langbeinite-type Be3Mg2K2F12 by r²SCAN -> formation enthalpy -3.56 eV per atom
Ca2RhH4 (I4/mmm) by r²SCAN -> formation enthalpy -0.65 eV per atom
Mo2Ir6B (P-3m1) by time-dependent r2SCAN -> main EELS peak energy (TDDFT) 30.0 eV
orthorhombic germanium(II) selenide by HSE06 with spin-orbit coupling -> offset of the lowest direct bandgap above the fundamental bandgap (HSE06 hybrid functional with spin–orbit interaction) 0.35 eV, spin–orbit lowering of the HSE06 gap E_g 0.03 eV
trigonal Mg2LuLiSi2 (P-3m1) by a learned potential, at 300 K with vibrations, on a structure that the potential relaxed and DFT didn't -> V(300 K) from an ML potential including phonons 18.94 Å³/atom
tetragonal lithium aluminum disulfide (I-42d) by LDA -> attenuation length at a wavelength of 30.4 nm from time-dependent DFT 421.1 nm, attenuation length at a wavelength of 58.4 nm from time-dependent DFT 26.7 nm, TD-DFT reflectivity R at λ = 30.4 nm 0.15 %, TD-DFT reflectivity R at λ = 58.4 nm 5.8 %, ratio of the absorption depth at 30.4 nm to that at 58.4 nm 15.8
monoclinic V2Ta2BaO11 (Cm) by r²SCAN -> theoretical minimum direct energy gap 3.12 eV [measured: V2Ta2BaO11 (R-3m): band gap = 2.36 eV (powder, UV-vis diffuse reflectance)]
rhombohedral InMg2SbO6 (R3) by r²SCAN -> maximum eigenvalue of the hole effective-mass tensor 4.87 mₑ, VB1–VB2 splitting at the VBM 0.18 eV, minimum energy separation to the next conduction band for states near the CBM 3.86 eV, closest approach in energy of the top valence band to the next lower band around the VBM 0.02 eV, energy separation between the CBM and the opposite-spin conduction band edge 0.00 eV, magnitude of the exchange splitting of the valence band edge 0.00 eV
monoclinic Bi2Na5H (C2/m) by r²SCAN -> ρ 4.19 g/cc, formation energy ΔE_cp relative to the most competing phases 107 meV/atom, electronic DOS g(E_F) 0.00 per eV per atom
trigonal PbAlBaH (P3m1) by r2SCAN with spin-orbit coupling -> r2SCAN spin splitting at the valence band maximum 0.000 meV, Rashba parameter at the VBM (r2SCAN) 0.05 eV Å, r²SCAN spin-splitting energy ΔE at the CBM 0.000 meV, Rashba parameter at the conduction band minimum (r2SCAN) 0.08 eV Å, single-axis share of the spin texture at the conduction band minimum in r²SCAN 50 %
spinel magnesium orthogermanate by r²SCAN -> magnetic moment 0.00 μB/atom
rhombohedral potassium trifluorostannate(II) (R3c) by r²SCAN -> theoretical minimum direct energy gap 4.60 eV
trigonal copper monoiodide (P-3m1) by HSE06 -> theoretical energy band gap 2.89 eV [measured: CuI (F-43m): band gap = 3.0 eV]
Mg2Ir5SiB2 (P4/mbm) by r²SCAN -> magnetic moment 0.00 μB/atom
LiNb2Se4 (P-3m1) by r2SCAN+D4 -> average volume per atom 19.8 Å³/atom
K2Lu3Zn5Ge5 (P3m1) by r²SCAN -> ρ 6.44 g/cc, formation energy ΔE_cp relative to the most competing phases 23 meV/atom, cohesive energy 3.23 eV per atom, electronic DOS g(E_F) 0.33 per eV per atom